First-principles data

compound & symmetry & case & expt. & functional & remark & result \\
\hline
hcp thallium metal & - & (0001)-plane biaxial strain: -1% & unstrained Tl (P63/mmc): volume 28.57 Å³/atom (297 K, diffraction) & PW91 & doubtful: the k-mesh, or the interpolation on it, may be too coarse & volume 30 Å³/atom \\
tetragonal hafnium dioxide & P4₂/nmc & (001)-plane biaxial strain: +2% & - & vdW-DF-cx & - & E_strain 16.05 meV/atom; half-trace of the in-plane stress tensor (compression negative) 11.26 GPa \\
Ag4ClI3 & P3m1 & -1% uniaxial strain along [11-20] & - & DFT (LDA) & - & volume 28 Å³/atom \\
In2Ag3Ge2 & C2/m & - & - & PET-OMat-S (machine-learned potential) & doubtful & K0 53 GPa \\
orthorhombic Ge₂N₂O & Cmc2₁ & - & volume 13.68 Å³/atom (diffraction) & MACE-MPA-0 (machine-learned potential) & - & volume 14 Å³/atom \\
rhombohedral CoPtCu₄ & R-3m & - & - & MACE-MPA-0 (machine-learned potential) & - & elastic constant C11 80.90 GPa; elastic constant C12 93.27 GPa; elastic constant C13 94.56 GPa; elastic constant C33 123.1 GPa; elastic constant C44 17.94 GPa \\
rhombohedral Hg₃Al₂S₆ & R3 & - & - & SevenNet-l3i5 (machine-learned potential) & - & enthalpy of formation -0.5 eV per atom \\
rhombohedral Al₅P₃As₂ & R3m & uniaxially strained by -1% along [0001] & - & DFT (PBE) & - & lattice parameter a 3.964 Å; c 47.97 Å; D_calc 2.882 g cm⁻³; avg. NN distance rNN 2.398 Å; minimum first-shell distance around As 2.442 Å; maximum distance from As to its first-shell neighbors 2.462 Å \\